First-principles data

diamond cubic Si (Fd-3m), (111) surface, 9.5 Å film, hydrogen-capped by HSE → ionization energy 5.2 eV
Al<sub>2</sub>CS (R3m), (11-20) slab, d<sub>slab</sub> = 3.5 Å by GGA-PBE → surface formation energy 0.7 J/m2
PdNiSi<sub>2</sub>, (010) thin film, ~11 Å thick, indexed on the ordered crystal's axes by RPBE → workfunction 4.5 eV
TiNbGe<sub>2</sub>Si<sub>2</sub> (C2), (100) slab, d<sub>slab</sub> = 8.6 Å by GGA-PBE → average nearest-neighbour interatomic distance 2.556 Å, height difference between the highest and lowest nuclei in the film 6.861 Å, minimum nearest-neighbour distance 2.430 Å
ordered CdTe<sub>0.5</sub>S<sub>0.5</sub> (P-4m2) by PET-OMAD-S+D3(BJ) (machine-learned potential) → ω<sub>max</sub>(Γ) of the simulation cell 271.0 cm^-1, mixing energy relative to CdS and CdTe in the F-43m structure 31.96 meV atom⁻¹
hexagonal lanthanum(III) oxide (P-3m1), (0001) slab, d<sub>slab</sub> = 18.1 Å by GGA-PBEsol → computed E<sub>g</sub> 3.9 eV; vs expt.: bulk La2O3 (P-3m1): band gap = 5.4 eV (single crystal, optical absorption edge)
ZnTlGaO<sub>4</sub> (R3m) by PBE+D3(BJ) → hole conductivity effective mass (directional harmonic mean) 0.617 m₀
beta-NaS (P63/mmc), (11-20) surface, 8.9 Å film by HSE → E<sub>vac</sub> − E<sub>CBM</sub> 2.0 eV
In<sub>2</sub>GaSb<sub>2</sub>As (Cm), (010) slab, d<sub>slab</sub> = 6.7 Å by r²SCAN+D4 → ionization energy 5.0 eV
CoNiAl<sub>2</sub> (P4/mmm) by LDA → lattice constant a 2.798 Å, c lattice constant 5.696 Å, density 6.391 g/cm3, average nearest-neighbour interatomic distance 2.432 Å, minimum nearest-neighbour distance 2.426 Å
Y<sub>2</sub>C<sub>2</sub>IBr (Cm) by PBE+D3(BJ) → volume 23 Å3/atom
4H-lead diiodide (P6<sub>3</sub>mc), 2D sheet, N = 3 layers by GLLB-SC → computed E<sub>g</sub> 4.0 eV; vs expt.: PbI2 (P63mc): optical gap = 2.58 eV (nanostructure, 3 layers, 3 nm, 4 K, exciton photoluminescence peak wavelength)
CdFeCl4 (C2/m), sheet, 2 layers by GGA-PBE → net spin moment 0.7 μB/atom
GeSb<sub>2</sub>Se<sub>2</sub>Te<sub>2</sub> (R3m) by rev-vdW-DF2 → single-crystal elastic constant C33 49.10 GPa, single-crystal elastic constant C44 31.26 GPa, Poisson's ratio from the Hill-averaged bulk and shear moduli 0.243
beta-trilithium phosphate (Pmn2<sub>1</sub>), tin atom occupying a phosphorus lattice site, substitution level 1/4 by GGA-PBE → computed largest energy gap near the Fermi level 4.285 eV, computed E<sub>LUMO</sub> − E<sub>HOMO</sub> 0.000 eV; vs expt.: undoped Li3PO4 (Pnma): optical gap = 8.16 eV (single crystal, 293 K, optical absorption edge at K = 100 cm-1)
AlIn2GaP4 (Pm) by PET-MAD-S 1.6 (machine-learned potential) → volume 23 Å3/atom
ordered Sn<sub>0.5</sub>Si<sub>0.5</sub>O<sub>2</sub> (Pmn2<sub>1</sub>), (100) slab, d<sub>slab</sub> = 7.4 Å by GGA-PBEsol → surface formation energy 1.6 J/m2
AlTaO<sub>4</sub> (aluminium tantalate) (P2/c), (001) slab, d<sub>slab</sub> = 9.8 Å by HSE06@PBE → computed min. direct gap 4.867 eV
zinc-blende boron monophosphide by optB88-vdW → compression modulus 159 GPa; vs expt.: bulk modulus = 170 GPa (zincblende)
sulvanite Cu3NbS4 (P-43m) by HSEsol → computed largest energy gap near the Fermi level 2.591 eV, computed E<sub>LUMO</sub> − E<sub>HOMO</sub> 2.591 eV
MoSeTe (P-3m1), 2D sheet, 1 layer thick by LDA → hole conductivity effective mass (directional harmonic mean) 0.804 m₀
GaSe, sheet by GGA-PBEsol → ionization energy 5.8 eV
CoNiO<sub>4</sub> (P2/m) by LDA → average DOS within approximately ±0.2 eV of the Fermi level 0.567 states/eV per atom, spin polarization ratio near the Fermi energy -56.10 %, largest single-site spin moment (m<sub>max</sub>) 0.664 μ_B
ordered InP<sub>0.75</sub>Sb<sub>0.25</sub> (P-43m) by GGA-PBEsol → H<sub>V</sub> (empirical estimate) 4.092 GPa, polycrystalline P-wave velocity 4.313 km/s, shear sound speed (polycrystalline) 2.311 km/s, θ<sub>D</sub>^el 254.3 K
IrCu (P4/mmm) by r²SCAN → lattice constant a 2.664 Å, c lattice constant 3.691 Å
TaMo<sub>3</sub>S<sub>8</sub> (P-6m2), neutral vacancy on the molybdenum sublattice (site 1 of 2), 36-site supercell, all Δμ = 0 relative to the elemental phases by vdW-DF-cx (remark: doubtful: it includes the strain energy of another functional's geometry) → ΔE<sub>f</sub> 6.9 eV
BaSrTi<sub>2</sub>O<sub>6</sub> (BST 50/50) (Fm-3m) by rSCAN (remark: doubtful: it includes the strain energy of another functional's geometry) → mixing energy relative to SrTiO<sub>3</sub> and BaTiO<sub>3</sub> in the I4/mcm structure 9.046 meV atom⁻¹
Ti2NiMnO6 (No. 146), hafnium substitutional on titanium (site 1 of 2), on 1 of 8 sublattice sites by GGA-PBEsol (remark: not the ground state) → lattice constant a 5.077 Å, c lattice constant 13.85 Å, average nearest-neighbor distance at the 6-coordinate dopant site 2.073 Å, relative variation of the volume per atom 1.436 %
CoNi<sub>3</sub>Al<sub>4</sub> (P4/mmm), gold atom occupying a cobalt lattice site, substitution level 1/4 by PET-OMat-S (machine-learned potential) → ΔE<sub>sub</sub> 1.0 eV
SnPb<sub>2</sub>Mg<sub>3</sub>Se<sub>6</sub> (C2/m), (010) slab, d<sub>slab</sub> = 18.5 Å by r²SCAN → ionization energy 4.1 eV
HfVO<sub>4</sub> (F222) by PET-OMat-S (machine-learned potential) → volume 13 Å3/atom
Sb<sub>2</sub>Te<sub>3</sub> (antimony tritelluride) (Pnma), neutral vacancy on the antimony sublattice (7-fold site), Te-rich limit, 40-atom supercell by PBEsol+D3(BJ) (remark: doubtful: it includes the strain energy of another functional's geometry) → ΔE<sub>f</sub> 2.1 eV